PET-OMat-S (machine-learned potential) run on ScMnIr (space group Imma) (remark: doubtful: it relaxed to a cell whose proportions differ from the given one's by over 8%) finished: volume = 15.9 Å³ per atom
MS-B86bl run on CoB4O7 (space group No. 63), opposite spins on successive (001) layers finished: largest spin moment on one atom = 2.707 μB
HSE06@PBE run on RbTe (space group No. 55) finished: computed band gap = 1.62 eV
BEEF-vdW run on Nb4VCo5 (space group No. 123) finished: computed band gap = 0.00 eV
r2SCAN run on Ba2MnNiAs2N (space group P1), spins up-up-down finished: net moment = 0.10 μB per atom
revTPSS run on Sc3Nb3Rh4In6 (space group No. 38) (remark: doubtful: it includes the strain energy of another functional's geometry) finished: energy of formation = -0.44 eV per atom
LAK run on ordered CdAl1.5Ga0.5Te4 (space group No. 5), in the Mg2Al3GaTe8 lattice finished: computed band gap = 2.10 eV
PBEsol run on Rb2Sn2PBi (space group No. 156) finished: lowest optical phonon at the zone centre (negative if imaginary) = 33.89 cm⁻¹
PBEsol+D3(BJ) run on monoclinic Cu2SiS3 (space group Cc) finished: computed band gap = 1.45 eV [lab value: band gap 2.56 eV (powder)]
PET-OMat-S (machine-learned potential) run on PtAl5 (space group No. 164) finished: energy of formation = -0.26 eV per atom
PBEsol run on V3Nb3Ge2Si (space group P-62m), at 5 GPa finished: lattice constant a = 6.713 Å, lattice constant c = 3.347 Å, density = 7.688 g/cm³, mean distance to the nearest neighbour = 2.509 Å, shortest distance from V to its first shell of neighbours = 2.385 Å, longest distance from V to its first shell of neighbours = 2.943 Å
HSE06 run on W2Mo2Se3Te5 (space group Cm), at 8 GPa finished: computed smallest direct gap = 1.328 eV
PET-OMat-S (machine-learned potential) run on MnNi5Ga6 (space group No. 71) (remark: not the ground state) finished: bulk modulus = 140 GPa
PBEsol run on NiCo6In (space group P4/mmm) finished: volume = 11.5 Å³ per atom
PBEsol run on Li10SiP2Se12 (space group No. 105), uniaxial strain ε = +1% along [100] (remark: doubtful) finished: hole mass (harmonic mean over directions) = 1.707 m_e
TASK run on Pb3Te2Br2 (space group No. 12), (001) plane strained biaxially by +1.5% finished: computed band gap = 2.12 eV
EAM (force field) run on Al, shear strain of +3.38% between the [001] and [110] directions finished: energy relative to the unstrained cell = 1.878 meV/atom, shear stress = 1.072 GPa
MACE-MPA-0+D3(BJ) (machine-learned potential) run on tetragonal β-Bi2O3 finished: volume = 17.4 Å³ per atom [lab value: volume 16.88 Å³/atom (diffraction)]
r2SCAN+SOC run on FeCo2Ga (space group No. 225) finished: net moment = 1.29 μB per atom [lab value: saturation moment per atom 1.26 μB]
HSE06+D3 run on NbSI2 (space group C2), on the lattice of NbSBr2 finished: mean distance to the nearest neighbour = 2.449 Å, mean distance from the I site to its 2 nearest neighbours = 2.750 Å
LDA run on InTi4NiSe8 (space group F-43m) finished: net moment = 0.10 μB per atom
PBEsol run on WO3 (space group Pbcn), -3% biaxial strain in the (001) plane (remark: doubtful) finished: mean electron mass = 0.36 electron masses [lab value: unstrained WO3 (P21/c): electron mass 0.9 m_e (298 K, approximate value)]
PBEsol run on Sr4Sn3Si (space group Pmm2), +3% uniaxial strain along [001], other dimensions held finished: density of states within about 0.2 eV of the Fermi level = 0.468 states/eV per atom, energy relative to the unstrained cell = 5.690 meV/atom, uniaxial stress, positive in tension = 1.833 GPa
HSE06+D3(BJ) run on HfW2O8 (space group No. 164), (0001) plane strained biaxially by +2% finished: computed band gap = 5.08 eV